Computed values

HfSi<sub>2</sub>O<sub>6</sub> (C222) / GGA-PBE (remark: without LO-TO splitting) / highest zone-center phonon frequency 1121 cm-1
MoZrSe<sub>4</sub> (P-6m2) / rev-vdW-DF2 (remark: without LO-TO splitting) / highest zone-center phonon frequency 318 cm-1
Bi<sub>3</sub>AsO<sub>7</sub> (P-1) / SevenNet-0+D3(BJ) (machine-learned potential) (remark: without LO-TO splitting) / highest zone-center phonon frequency 658 cm-1
stishovite (SiO<sub>2</sub>) (P4<sub>2</sub>/mnm), +3% uniaxial strain along [100], other dimensions held / GGA-PBEsol (remark: without LO-TO splitting) / highest zone-center phonon frequency 888 cm-1; vs experimental value: unstrained SiO2 (P42/mnm): highest zone-centre phonon 966.2 cm⁻¹ (Raman)
CdInAlO<sub>4</sub> (R3m), on the lattice of MgInAlO4 / GGA-PBE (remark: without LO-TO splitting) / highest zone-center phonon frequency 820 cm-1
D022 TiAl<sub>3</sub>, at 6 GPa / PET-OMAD-S (machine-learned potential) (remark: without LO-TO splitting) / highest zone-center phonon frequency 363 cm-1
Hg<sub>2</sub>PCl (P3m1), on the lattice of Cd2PCl / PET-MAD-S 1.6 (machine-learned potential) (remark: without LO-TO splitting) / highest zone-center phonon frequency 312 cm-1
Ge<sub>2</sub>P<sub>2</sub>Te, freestanding sheet, -1.2% biaxial strain in its plane / DFT-LDA (remark: without LO-TO splitting) / highest zone-center phonon frequency 382 cm-1
GeSi3O8 (Pmmm), +0.75% shear strain between [001] and [100] / SevenNet-l3i5 (machine-learned potential) (remark: without LO-TO splitting) / highest zone-center phonon frequency 901 cm-1
Co<sub>2</sub>Cu (P-3m1) / GGA-PBE (remark: without LO-TO splitting) / highest zone-center phonon frequency 282 cm-1
KInBr<sub>2</sub> (P-3m1) / PET-MAD-S 1.6 (machine-learned potential) (remark: without LO-TO splitting) / highest zone-center phonon frequency 135 cm-1
ZrTe<sub>2</sub> (P-3m1), +2% biaxial strain in the (0001) plane / PBE+D3(BJ) (remark: without LO-TO splitting) / highest zone-center phonon frequency 219 cm-1
Hf<sub>3</sub>Si<sub>3</sub>N<sub>8</sub> (R-3m) / PET-MAD-S 1.6 (machine-learned potential) (remark: without LO-TO splitting) / highest zone-center phonon frequency 879 cm-1
InSe (R3m), +1.5% biaxial strain in the (0001) plane / PBE+D3(BJ) (remark: without LO-TO splitting) / highest zone-center phonon frequency 218 cm-1; vs experimental value: unstrained InSe (gamma (layered), R3m): highest zone-centre phonon 227 cm⁻¹ (Raman)
Zn<sub>2</sub>STe (P3m1), -2.25% biaxial strain in the (11-20) plane / DFT-LDA (remark: without LO-TO splitting) / highest zone-center phonon frequency 328 cm-1
InScO2 (P63/mmc) / GGA-PBEsol (remark: without LO-TO splitting) / highest zone-center phonon frequency 594 cm-1
Cd5Zn2SSe6 (R3m) / Stillinger-Weber (force field) (remark: without LO-TO splitting) / highest zone-center phonon frequency 365 cm-1
TiGa (P4/mmm), on the lattice of MnGa / GGA-PBEsol (remark: without LO-TO splitting) / highest zone-center phonon frequency 370 cm-1
CaPCl (I4mm) / PET-OMat-S (machine-learned potential) (remark: without LO-TO splitting) / highest zone-center phonon frequency 365 cm-1
W4Se7Te (P3m1), -3.6% biaxial strain in the (0001) plane, other dimensions held / PET-MAD-S 1.6+D3(BJ) (machine-learned potential) (remark: without LO-TO splitting) / highest zone-center phonon frequency 319 cm-1
WCo<sub>2</sub> (P-3m1) / DFT-LDA (remark: without LO-TO splitting) / highest zone-center phonon frequency 248 cm-1
CuScCl<sub>2</sub>Br<sub>2</sub> (Cm) / PET-MAD-S 1.6+D3(BJ) (machine-learned potential) (remark: without LO-TO splitting) / highest zone-center phonon frequency 324 cm-1
2H-ZnS, +2.25% uniaxial strain along [0001] / GGA-PBEsol (remark: without LO-TO splitting) / highest zone-center phonon frequency 325 cm-1; vs experimental value: unstrained ZnS (F-43m): highest zone-centre phonon 277.5 cm⁻¹ (16 K, Raman scattering)
K<sub>3</sub>NaLi<sub>4</sub>S<sub>4</sub> (P-43m) / PET-OMAD-S+D3(BJ) (machine-learned potential) (remark: without LO-TO splitting) / highest zone-center phonon frequency 312 cm-1
CoTiAl2 (R3m) / PET-OMat-S (machine-learned potential) (remark: without LO-TO splitting) / highest zone-center phonon frequency 318 cm-1
Ba2ZrSnO6 (P4/mmm) / SevenNet-l3i5 (machine-learned potential) (remark: without LO-TO splitting) / highest zone-center phonon frequency 672 cm-1
Na<sub>2</sub>LiBiO<sub>4</sub> (P-6m2) / SevenNet-l3i5 (machine-learned potential) (remark: without LO-TO splitting) / highest zone-center phonon frequency 512 cm-1
Zr<sub>2</sub>SiN<sub>4</sub> (Imma) / PET-OMat-S (machine-learned potential) (remark: without LO-TO splitting) / highest zone-center phonon frequency 821 cm-1
InAl<sub>2</sub>Sb<sub>2</sub>As (P3m1) / PET-OMat-S (machine-learned potential) (remark: without LO-TO splitting) / highest zone-center phonon frequency 341 cm-1
NaCl (P6<sub>3</sub>/mmc) / PET-OMat-S (machine-learned potential) (remark: without LO-TO splitting) / highest zone-center phonon frequency 180 cm-1; vs experimental value: NaCl (Fm-3m): highest zone-centre phonon 164 cm⁻¹ (film, far-infrared transmission)
HfS2, sheet / GGA-PBEsol (remark: without LO-TO splitting) / highest zone-center phonon frequency 324 cm-1
Nb<sub>8</sub>Ni<sub>2</sub>GaSi (P422) / PET-OMat-S (machine-learned potential) (remark: without LO-TO splitting) / highest zone-center phonon frequency 381 cm-1